DFT results

| Formula | Space group | System | measured | Method | Remark | Result |
|---|---|---|---|---|---|---|
| monoclinic In4La3Mg2 | No. 12 | neutral Mg_In (3-fold site), 36-atom host supercell, chemical potentials taken from the elemental phases | - | SevenNet-0 (machine-learned potential) | - | formation enthalpy 0.70 eV |
| MnAsSe2S2 | P-1 | - | - | DFT (LDA) | doubtful: it includes the strain energy of another functional's geometry | ΔH_mix relative to MnAsSe4 (C2/m) and MnAsS4 (C2/m) 7.460 meV atom⁻¹ |
| monoclinic HfY2O5 | No. 15 | Nb_Hf, 1/4 substitution | - | DFT-HSE06 | - | theoretical maximum bandgap in the neighbourhood of the Fermi energy 3.368 eV; theoretical gap between the highest occupied and lowest unoccupied levels 2.114 eV; total spin magnetic moment of the cell 1 μ_B; highest spin moment of any atom 0.540 μ_B |
| wolframite-type ScNbO4 | P2/c | Ga substituting for Nb, 1 in 4 | undoped ScNbO4 (monoclinic wolframite-type, P2/c): band gap 4.8 eV (powder, UV-vis diffuse reflectance) | TM | - | theoretical maximum bandgap in the neighbourhood of the Fermi energy 2.845 eV; theoretical gap between the highest occupied and lowest unoccupied levels 0.222 eV |
| orthorhombic IrFe5 | No. 65 | (010) surface plane, 4.3 Å thick | - | PBEsol+DMFT | - | largest long-lived d-shell local moment in the paramagnetic state 2.800 μ_B; largest instantaneous d-shell magnetic moment 2.930 μ_B |
| trigonal zinc oxide | No. 156 | Cd_Zn (site 4 of 5), 1/15 substitution | undoped ZnO (hexagonal): band gap 3.3 eV (4 K, direct) | HISS | - | theoretical maximum bandgap in the neighbourhood of the Fermi energy 3.137 eV; theoretical gap between the highest occupied and lowest unoccupied levels 3.137 eV |
| Mg3CdS4 | P-43m | - | - | DFT-HSE06 | - | cell volume per atom 23.4 Å3/atom |
| monoclinic HgZnMg2F4 | No. 10 | - | - | DFT-r2SCAN | - | cell volume per atom 16.4 Å3/atom |